Formula & Space group & Case & experimental value & Method & Remark & Result \\
\hline
hexagonal SnAuY & P6$_{3}$mc & - & a = 4.636 Å (X-ray diffraction) & r²SCAN & - & ρ 9.512 g/cm3; average nearest-neighbor distance 2.865 Å; lattice parameter a 4.670 Å; unit-cell parameter c 7.481 Å; mean nearest-neighbour (NN) distance of tin for a coordination number of 10 3.109 Å \\
monoclinic CdPb$_{3}$Te$_{2}$Se$_{2}$ & Cm & superlattice with a 1 + 1 repeat & - & r²SCAN & - & ρ 7.835 g/cm3; average nearest-neighbor distance 3.022 Å; lattice parameter a 14.59 Å; unit cell dimension b 4.412 Å; unit-cell parameter c 7.672 Å; ∠(a, c) of the conventional cell 100.1 deg \\
orthorhombic PtK$_{2}$Se$_{2}$ & Immm & - & - & LDA & - & ρ 5.678 g/cm3; average nearest-neighbor distance 2.785 Å; lattice parameter a 3.726 Å; unit cell dimension b 7.137 Å; unit-cell parameter c 9.485 Å; mean nearest-neighbour (NN) distance of selenium for a coordination number of 2 2.463 Å \\
rhombohedral ordered Cd$_{0.5}$Zn$_{0.25}$Hg$_{0.25}$S$_{0.5}$Se$_{0.5}$ & R3m & superlattice with a 1 + 1 repeat & - & GGA-PBE & - & ρ 5.568 g/cm3; average nearest-neighbor distance 2.527 Å; lattice parameter a 4.214 Å; unit-cell parameter c 41.48 Å; mean nearest-neighbour (NN) distance of mercury for a coordination number of 4 2.642 Å; mean nearest-neighbour (NN) distance of zinc for a coordination number of 4 2.500 Å \\
hexagonal ordered CuIn$_{0.5}$Ga$_{0.5}$O$_{2}$ & P-6m2 & superlattice with a 2 + 2 repeat & - & GGA-PBE & - & ρ 6.064 g/cm3; average nearest-neighbor distance 1.927 Å; lattice parameter a 3.190 Å; unit-cell parameter c 23.35 Å; mean nearest-neighbour (NN) distance of indium for a coordination number of 6 2.172 Å; mean nearest-neighbour (NN) distance of gallium for a coordination number of 6 2.078 Å \\
Pd2CoNiGe2Si2 & Pm & 1 + 1 superlattice & - & GGA-PBEsol & - & ρ 8.021 g/cm3; average nearest-neighbor distance 2.356 Å; lattice parameter a 5.435 Å; unit cell dimension b 3.393 Å; unit-cell parameter c 5.971 Å; ∠(a, c) of the conventional cell 90.19 deg \\
BaSrMnWO6 & R-3m, No. 166 & 2/2 superlattice & - & GGA-PBEsol & - & ρ 7.162 g/cm3; average nearest-neighbor distance 2.126 Å; lattice parameter a 5.686 Å; unit-cell parameter c 27.81 Å; mean nearest-neighbour (NN) distance of barium for a coordination number of 12 2.868 Å; mean nearest-neighbour (NN) distance of strontium for a coordination number of 12 2.817 Å \\
Re4S2Se5Te & P3m1 & - & - & PBE+D3(BJ) & - & ρ 9.800 g/cm3; average nearest-neighbor distance 2.496 Å; lattice parameter a 3.195 Å; unit-cell parameter c 25.52 Å; mean nearest-neighbour (NN) distance of rhenium for a coordination number of 6 2.525 Å \\
tetragonal ordered Rb$_{0.5}$K$_{0.5}$Cl & P4/mmm & superlattice with a 2 + 2 repeat & Rb0.5K0.5Cl (alloy, rock salt, Fm-3m): density = 2.434 g/cm³ (300 K, X-ray density) & GGA-PBE & - & ρ 2.719 g/cm3; average nearest-neighbor distance 3.374 Å; lattice parameter a 3.906 Å; unit-cell parameter c 15.65 Å; mean nearest-neighbour (NN) distance of potassium for a coordination number of 8 3.351 Å; mean nearest-neighbour (NN) distance of rubidium for a coordination number of 8 3.419 Å \\
orthorhombic ordered AlSb$_{0.5}$As$_{0.5}$ & Pmc2$_{1}$ & superlattice with a 1 + 1 repeat & - & GGA-PBE & - & ρ 3.902 g/cm3; average nearest-neighbor distance 2.539 Å; lattice parameter a 4.218 Å; unit cell dimension b 7.298 Å; unit-cell parameter c 6.930 Å; mean nearest-neighbour (NN) distance of antimony for a coordination number of 4 2.670 Å \\
InGaAl2P4 & R3m & 1 + 1 superlattice & - & GGA-PBEsol & - & ρ 3.493 g/cm3; average nearest-neighbor distance 2.379 Å; lattice parameter a 3.932 Å; unit-cell parameter c 38.60 Å; mean nearest-neighbour (NN) distance of indium for a coordination number of 4 2.493 Å; mean nearest-neighbour (NN) distance of gallium for a coordination number of 4 2.386 Å \\
Zr2TaTiSi4 & Pm & 1 + 1 superlattice & - & GGA-PBEsol & - & ρ 6.793 g/cm3; average nearest-neighbor distance 2.529 Å; lattice parameter a 5.139 Å; unit cell dimension b 3.723 Å; unit-cell parameter c 6.691 Å; ∠(a, c) of the conventional cell 90.05 deg \\
orthorhombic ordered Ba$_{0.5}$Sr$_{0.5}$Zr$_{0.5}$Ti$_{0.5}$O$_{3}$ & Pmm2 & superlattice with a 2 + 2 repeat & - & r²SCAN & - & ρ 5.604 g/cm3; average nearest-neighbor distance 2.113 Å; lattice parameter a 4.079 Å; unit cell dimension b 16.11 Å; unit-cell parameter c 4.151 Å; mean nearest-neighbour (NN) distance of barium for a coordination number of 12 2.913 Å \\
trigonal ordered AlAs$_{0.5}$P$_{0.5}$ & P3m1 & superlattice with a 4 + 4 repeat & - & GGA-PBEsol & - & ρ 3.057 g/cm3; average nearest-neighbor distance 2.405 Å; lattice parameter a 3.938 Å; unit-cell parameter c 25.87 Å; mean nearest-neighbour (NN) distance of phosphorus for a coordination number of 4 2.393 Å; mean nearest-neighbour (NN) distance of arsenic for a coordination number of 4 2.440 Å \\
Bi2FeRuO6 & R3 & 2 + 2 superlattice & - & GGA-PBEsol & doubtful & ρ 9.175 g/cm3; average nearest-neighbor distance 2.073 Å; lattice parameter a 5.617 Å; unit-cell parameter c 26.66 Å; mean nearest-neighbour (NN) distance of ruthenium for a coordination number of 6 2.022 Å; mean nearest-neighbour (NN) distance of iron for a coordination number of 6 2.043 Å \\
Co2Pd2BiSbAs2 & Pmm2 & 1 + 1 superlattice & - & r²SCAN & - & ρ 9.623 g/cm3; average nearest-neighbor distance 2.523 Å; lattice parameter a 3.802 Å; unit cell dimension b 5.472 Å; unit-cell parameter c 6.729 Å; mean nearest-neighbour (NN) distance of antimony for a coordination number of 6 2.631 Å \\